Simulation summary

With DFT-r2SCAN, we obtain for Ba2Zr2TiO8 in Cm a mean atomic volume of 14.0 Å³/atom.

With DFT-r2SCAN, we obtain for NaRhSn in P4/nmm a mean atomic volume of 22.6 Å³/atom.

Calculations on cubic Ba2TiGeO6 in #225 with DFT-HSE06 yield a mean atomic volume of 12.2 Å³/atom.

With DFT (LDA), we obtain for monoclinic sodium tetrathioantimonate in #5 a mean atomic volume of 24.0 Å³/atom. In the lab, Na3SbS4 (P-421c) shows a volume of 23.39 Å³/atom (diffraction).

With DFT-r2SCAN, we obtain for monoclinic niobia in #12 a mean atomic volume of 13.7 Å³/atom. In the lab, Nb2O5 (C2/c) shows a volume of 11.91 Å³/atom (diffraction).

With DFT-HSE06, we obtain for CuGaSi2O6 in C2/c a mean atomic volume of 14.1 Å³/atom.

Calculations on MnZn5In11AlSn6Sb24 in P1 with DFT-r2SCAN yield a mean atomic volume of 33.2 Å³/atom.

Calculations on monoclinic KBa3Cu8S8 in #6 with DFT-r2SCAN yield a mean atomic volume of 19.7 Å³/atom.